crystal	symmetry	system	measured	method	remark	result
Li3AsSe3S	Cm	at the lattice parameters of Li3SbSe3S	-	evGW@r²SCAN	-	calculated smallest valence-to-conduction band gap at the same k-point 3.709 eV
α-CdP2	-	-	CdP2 (P43212): band gap = 2.06 eV (single crystal, 300 K)	LDA	-	calculated smallest valence-to-conduction band gap at the same k-point 1.681 eV
KN3	R-3m	+2.25% shear strain between [1-100] and [11-20]	-	MVS	-	calculated smallest valence-to-conduction band gap at the same k-point 5.369 eV
ordered Mg0.8Zn0.2Se	R3m	at 6 GPa	-	r²SCAN+D4	-	calculated smallest valence-to-conduction band gap at the same k-point 2.908 eV
AgRhS2	P-3m1	at the lattice parameters of NaRhS2	-	vdW-DF-cx	doubtful: the gap is so narrow that the bands may be crossed or inverted	calculated smallest valence-to-conduction band gap at the same k-point 0.339 eV
BaGa2O4	I41/a	-	-	HISS+SOC	-	calculated smallest valence-to-conduction band gap at the same k-point 4.122 eV; hole eff. mass (directional harmonic avg.) 1.004 m0; VRH shear modulus G 26.45 GPa; aggregate Young's modulus Y (VRH) 73.79 GPa; elastic constant C11 155.8 GPa; elastic constant C12 57.53 GPa
AlGa3TiO8	Cm	at 15 GPa	-	DD-PBE0+SOC	-	calculated smallest valence-to-conduction band gap at the same k-point 5.359 eV
In3Al2PSb4	R3m	-	-	HSE06	-	calculated smallest valence-to-conduction band gap at the same k-point 0.314 eV